Calculated properties

rutile titanium dioxide / r2SCAN+rVV10 (remark: doubtful: it includes the strain energy of another functional's geometry) / ΔE (vs. Pnma phase): -117.9 meV atom⁻¹
WV in Cmmm, no. 65, +1% (001) biaxial strain / DFT-PBEsol / lattice parameter along the a axis: 3.100 Å / cell length b: 4.449 Å / c-axis length: 4.215 Å / mass density: 13.41 g/cm^3 / mean nearest-neighbour distance: 2.616 Å / shortest W–X distance (X in the first shell): 2.616 Å
ordered Hf$_{0.25}$Ti$_{0.75}$Si in Pm, no. 6, uniaxial [010] strain of +3%, laterally clamped / DFT-PBE / DOS within ~0.2 eV of E$_F$: 0.304 states/eV per atom / E(ε) − E(0): 10.29 meV atom⁻¹ / applied uniaxial stress (σ > 0 for tension): 7.170 GPa
molybdenum(VI) oxide (MoO$_3$) in Cmcm, no. 63 / rev-vdW-DF2 / atomic volume: 13 Å3/atom; vs experimental value: MoO3 (Pnma): volume = 12.69 Å³/atom (diffraction)
Al$_2$Ga$_2$GeO$_8$ in C2/m, no. 12, -2.4% uniaxial deformation along [001] / DFT-PBE / calculated E$_g$ (direct): 2.915 eV
HfTiN2 in C2/m, +0.8% biaxial strain in the (001) plane / DFT-r2SCAN / calculated E$_{gap}$: 0.0 eV
CuIr in P4/mmm, no. 123 / DFT (LDA) / enthalpy of formation: 0.3 eV atom⁻¹
zirconium diarsenide (ZrAs$_2$) in Pnma, no. 62, constrained to the ZrP$_2$ lattice / DFT-PBEsol / DOS within ~0.4 eV of E$_F$: 0.201 states/eV per atom